Calculated properties

S3TeV2 (No. 156) by r2SCAN+rVV10 → net magnetization 0.39 μB/atom
Ti6HfNb2In3 (Cmmm), -2.4% biaxial strain in the (001) plane by r2SCAN meta-GGA (remark: without LO-TO splitting) → ω_max(Γ) 253 cm^-1
BeZnSe2 (Pna21), at 1.5 GPa by r2SCAN meta-GGA → lowest optical phonon frequency at Γ (imaginary shown as negative) 69.16 cm^-1, one-third of the trace of the high-frequency dielectric tensor 5.975, orientationally averaged refractive index in the long-wavelength limit 2.444
barium hexafluoroiridate(IV) (No. 166), (11-20) biaxial strain, ε∥ = +1.5%, ε⊥ = 0 by DFT (PBEsol) → net magnetization 0.12 μB/atom
CrB-type vanadium monoboride (No. 63) by DFT-LDA → cell volume per atom 8.6 Å3/atom; vs measured: volume 9.43 Å³/atom (diffraction)
BaCaCdSb2 (Cmc21) by DFT-LDA (remark: doubtful: the gap is so narrow that the bands may be inverted) → harmonic average of the effective mass of holes over crystal directions 0.182 m0
CoNb5 (No. 10) by HSE12s (remark: doubtful: the cell isn't fully relaxed) → theoretical band gap 0.00 eV
Li2O4RhSc (No. 10) by r2SCAN meta-GGA → harmonic average of the effective mass of holes over crystal directions 1.986 m0
ReTi2 (No. 164) by DFT-LDA → formation energy from the elements -0.32 eV per atom
MgZnSe2 (R3m), -3% biaxial strain in the (0001) plane by HSE06 hybrid DFT → theoretical lowest direct bandgap 2.808 eV
Cu2MnSe2SiTe2 (No. 42) by PET-OMat-S+D3(BJ) (machine-learned potential) (remark: without LO-TO splitting) → ω_max(Γ) 368 cm^-1
TaNb2N3 (P63/mmc) by DFT-LDA → DOS within ~0.4 eV of EF 0.209 states/eV per atom